Calculations on Ti$_{2}$PtS$_{4}$Se$_{2}$ in C2/m, No. 12 with r²SCAN+D3(BJ) yield a formation energy of -1.13 eV per atom.

Calculations on Ti$_{3}$NbN$_{4}$ in Pmm2, No. 25 with SevenNet-0 (machine-learned potential) yield a shear modulus (Hill average) of 147.4 GPa, a Young's modulus (Hill average) of 382.1 GPa, a Poisson's ratio (Hill average) of 0.296, a longitudinal speed of sound in a polycrystal of 9.243 km/s, a transverse speed of sound in a polycrystal of 4.976 km/s and an elastic Debye temperature of 762.7 K.

Calculations on In$_{3}$Ga in Pm$\bar{3}$m, No. 221 with r²SCAN yield a formation energy of 0.08 eV per atom.

Calculations on V$_{3}$Fe in Pm$\bar{3}$n, No. 223 with r²SCAN yield a lowest optical phonon at the zone centre (negative if imaginary) of 186.8 cm⁻¹.

Calculations on Ruddlesden-Popper Ba2SnO4 in I4/mmm (+3% uniaxial strain along [100]) with PET-MAD-S 1.6 (machine-learned potential) yield a mean lattice thermal conductivity at 300 K of 5.181 W/(m K), a lattice thermal conductivity across the c axis at 300 K of 5.575 W/(m K), a lattice thermal conductivity along the c axis at 300 K of 4.394 W/(m K) and a mean lattice thermal conductivity at 300 K with a single isotope of each element of 5.207 W/(m K).

Calculations on InB$_{3}$P$_{2}$Sb$_{2}$ in C2, No. 5 with r²SCAN+rVV10 yield a volume of 17.6 Å³ per atom.

With MACE-MPA-0 (machine-learned potential), we obtain for NaBiHf2O6 in R3 (+1% uniaxial strain along [11-20]) an energy relative to the unstrained cell of 0.781 meV/atom and a uniaxial stress, positive in tension of 1.829 GPa.

With r²SCAN, we obtain for Pt$_{3}$Zn in Fmmm, No. 69 a computed band gap of 0.00 eV.

With MS-PBEl, we obtain for LaTi$_{2}$Ga$_{2}$ in I4/mmm, No. 139 (at the lattice parameters of LaSc$_{2}$Ga$_{2}$) a magnetic moment of 0.50 μB per atom.

Calculations on RuCo$_{2}$Ga in Fm$\bar{3}$m, No. 225 with LDA yield a lowest optical phonon at the zone centre (negative if imaginary) of 182.0 cm⁻¹.

With MACE-MPA-0 (machine-learned potential), we obtain for titanium(IV) selenide (TiSe$_{2}$) in Pbca, No. 61 a lowest optical phonon at the zone centre (negative if imaginary) of 61.07 cm⁻¹.

Calculations on MgCd$_{3}$S$_{2}$TeSe in Cm, No. 8 with GGA-PBEsol yield a bulk modulus of 51 GPa.

With GGA-PBEsol, we obtain for Ti$_{2}$Ga in P6$_{3}$/mmc, No. 194 a density of states within about 0.2 eV of the Fermi level of 1.152 states/eV per atom, a shear modulus (Hill average) of 69.28 GPa, a Young's modulus (Hill average) of 176.7 GPa, an elastic constant C11 of 230.0 GPa, an elastic constant C12 of 114.1 GPa and an elastic constant C13 of 63.75 GPa.

Calculations on corundum-type diindium trisulfide with HSE06 yield a computed smallest direct gap of 1.626 eV. Experiment gives In2S3 (β, I41/amd) a smallest direct gap of 2.0 eV (300 K, optical).

With MS2, we obtain for Ta$_{8}$Al$_{2}$SiGe in P422, No. 89 (remark: doubtful: it includes the strain energy of another functional's geometry) a formation energy of -0.30 eV per atom.

Calculations on Li2Au2TiS4 in I-42m with GGA-PBEsol yield an elastic constant C33 of 33.45 GPa, an elastic constant C44 of 7.57 GPa, a highest zone-centre vibration of the computed cell of 415.3 cm⁻¹, a Poisson's ratio (Hill average) of 0.320, a longitudinal speed of sound in a polycrystal of 3.300 km/s and a transverse speed of sound in a polycrystal of 1.697 km/s.

Calculations on NaRhF6 in R-3 (-2.4% biaxial strain in the (0001) plane, other dimensions held) with r²SCAN (remark: without LO-TO splitting) yield a highest zone-center phonon of 653 cm⁻¹.

With r²SCAN, we obtain for CsZn4P2As in P4/mmm a volume of 22.1 Å³ per atom.

Calculations on Rb$_{2}$SF$_{4}$Cl$_{2}$ in I4/mmm, No. 139 (at the lattice parameters of Cs$_{2}$SF$_{4}$Cl$_{2}$) with GGA-PBEsol yield a mean distance to the nearest neighbour of 2.211 Å and a mean distance from the Rb site to its 4 nearest neighbours of 2.981 Å.

Calculations on SiGe in P$\bar{6}$m2, No. 187 (strained +3.6% in shear between [0001] and [11$\bar{2}$0]) with HSE06 (remark: without LO-TO splitting) yield a highest zone-center phonon of 474 cm⁻¹. As measured, Si0.5Ge0.5 (diamond-type random alloy, Fd-3m) has a highest zone-centre phonon of 490 cm⁻¹ (film, 300 K, Raman scattering).

Calculations on Mg2CuGaSe4 in I-42m (+0.8% uniaxial strain along [110]) with r²SCAN yield a lattice constant a of 5.802 Å, a lattice constant c of 11.45 Å, a density of 4.289 g/cm³, a mean distance to the nearest neighbour of 2.466 Å, a shortest distance from Mg to its first shell of neighbours of 2.558 Å and a longest distance from Mg to its first shell of neighbours of 2.561 Å.

With GGA-PBEsol, we obtain for NbMoRu in P4/nmm a volume of 15.6 Å³ per atom.

Calculations on 1T-stannic selenide (uniaxially strained by +1.5% along [1$\bar{1}$00]) with GW (G0W0@HSE06) yield a computed smallest direct gap of 1.968 eV. When unstrained SnSe2 (P-3m1) is measured, the smallest direct gap is 1.62 eV (optical measurement).

With DD-RSH-CAM+SOC, we obtain for CsBeAs in P-6m2 a computed band gap of 1.51 eV.

Calculations on Nb$_{2}$B$_{3}$ in Imm2, No. 44 with r²SCAN yield a density of states within about 0.2 eV of the Fermi level of 0.484 states/eV per atom, a Drude plasma energy (mean over directions) of 4.284 eV and a resistivity times mean free path, ρλ (mean over directions) of 10.73 10⁻¹⁶ Ω m².

Calculations on HgMg3Se3Te in P3m1 (+2.4% biaxial strain in the (11-20) plane, other dimensions held) with PBEsol+D3 yield an energy relative to the unstrained cell of 10.46 meV/atom and a mean in-plane stress, positive in tension of 2.325 GPa.

With PBE0+SOC, we obtain for KLu$_{2}$TaO$_{6}$ in C2/m, No. 12 a volume of 13.5 Å³ per atom.

Calculations on AgV2Ga4 in I4/mmm with GGA-PBEsol (remark: doubtful: the cell is unstable against strain in DFT) yield an elastic constant C11 of 117.1 GPa, an elastic constant C12 of 158.0 GPa, an elastic constant C13 of 81.11 GPa, an elastic constant C33 of 198.6 GPa and an elastic constant C44 of 41.61 GPa.

With GGA-PBEsol, we obtain for CsNaS in P-6m2 an elastic Debye temperature of 183.6 K.

With optB86b-vdW, we obtain for AlGe2Sb in I-42d a volume of 27.1 Å³ per atom.

Calculations on Ag$_{3}$VS$_{3}$Se in R3m, No. 160 with GGA-PBEsol yield a bulk modulus of 29 GPa.

With GGA-PBEsol, we obtain for BeHg3S4 in P-43m a bulk modulus of 68 GPa.